| crystal | symmetry | system | method | remark | result | measured |
|---|---|---|---|---|---|---|
| GdNiGa3Ge(001) | I4mm | - | RPBE | - | N adsorption energy (RPBE) 0.06 eV | - |
| Zr3Cu4Ge2 | P-62m | - | RPBE | - | RPBE Ead(OH) -1.87 eV; Cl adsorption energy (RPBE) -2.39 eV; DFT-RPBE adsorption energy of atomic chlorine minus that of OH -0.524 eV | - |
| Li2AgIn2 | R-3m | - | DFT-r2SCAN | - | shear modulus 25 GPa; modulus of elasticity in tension 64 GPa | - |
| CaPd3O4 | Pm-3n | - | DFT-r2SCAN | - | bulk modulus 184 GPa | - |
| Ta6Mo5Fe | Immm | - | DFT-r2SCAN | the magnetic order is undecided | net spin moment 0.00 Bohr magnetons per atom | - |
| arsenic anhydride (As2O5) | P41212 | - | DFT-HSE06 | - | calculated minimum direct band gap 3.72 eV; calculated band gap with SOC 3.72 eV; theoretical density 4.45 g/cm³; energy relative to competing phases -130 meV per atom | As2O5 (phase not stated): density 4.32 g/cm³ (amorphous powder) |
| dinickel orthosilicate olivine(100) | - | slab: large | RPBE | - | F adsorption energy (RPBE) 0.545 eV | - |
| Nb2PtTe6 | C2/m | - | vdW-DF-cx | - | cell volume per atom 25.6 Å^3/atom | - |
| PtAsP(201) | P213 | - | DFT-r2SCAN | - | E_surf 1.68 J/m2 | - |
| Sr2NiRh | R3m | - | DFT-r2SCAN | - | bulk modulus 26 GPa | - |
| orthorhombic calcium titanium trioxide | - | - | G₀W₀@r2SCAN | - | calculated ΔEg (direct minus fundamental, SOC-corrected G0W0) 0.00 eV | - |
| SrBiO2Cl | Cmcm | - | DD-r2SCANH with spin-orbit coupling | - | calculated VBM–CBM gap 5.31 eV | band gap 3.5 eV (powder) |
| SrAl4O7 | C2/c | - | r2SCAN for the defects, against the other code's G0W0 band edges | - | p-type pinning energy E_pin(p) − E_VBM(G₀W₀) 1.49 eV; n-type doping limit below the G0W0 CBM -0.14 eV | - |
| VSiO3(010) | C2/c | - | DFT-r2SCAN | - | E_surf 1.38 J/m2 | - |
| HfCo3 | Pm-3m | - | DFT-r2SCAN | - | formation energy from the elements -0.08 eV/atom | - |
| MnPt5Sb | P4/mmm | - | DFT-r2SCAN | - | calculated VBM–CBM gap 0.00 eV | - |
| Hf4CN(110) | Imma | - | the study of adsorption in HSE06 (starting from r2SCAN's structures) | - | HSE06 adsorption energy of CO -4.208 eV | - |
| NiPt5(131) | Cmmm | - | the study of adsorption in HSE06 (starting from r2SCAN's structures) | - | H adsorption energy (HSE06) -0.61 eV; HSE06 adsorption energy of CO -1.787 eV; difference in adsorption energy (H minus CO) at the HSE06 level 1.18 eV | - |
| Co3NiSi8 | Pm-3m | - | DFT-r2SCAN | - | theoretical density 5.06 g/cm³; energy relative to competing phases -10 meV per atom; cohesive energy (E_coh) 5.10 eV/atom; electronic density of states at the Fermi level N(EF) 0.26 per eV per atom | - |
| sodium yttrium oxide (NaYO2) | C2/c | - | DFT-r2SCAN | - | electron polaron level below the CBM 0.99 eV; EST (electron) 0.24 eV; Y-site electron polaron level below the conduction band edge 0.99 eV | - |
| Ba3MgO(211) | Pm-3m | - | r2SCAN+rVV10 | - | vacuum work function 2.32 eV | - |
| aluminium antimonate (AlSbO4) | Cmmm | (010) slab | the study of adsorption in HSE06 (starting from r2SCAN's structures) | at this coverage | H adsorption energy (HSE06) 1.26 eV | - |
| Li4GaF7 | P-1 | - | r2SCAN+rVV10 | - | theoretical density 3.22 g/cm³; energy relative to competing phases 33 meV per atom; cohesive energy (E_coh) 4.42 eV/atom | - |
| HoRuSi2 | P21/m | - | DFT-r2SCAN | 4f moments left out | net spin moment 0.00 Bohr magnetons per atom | - |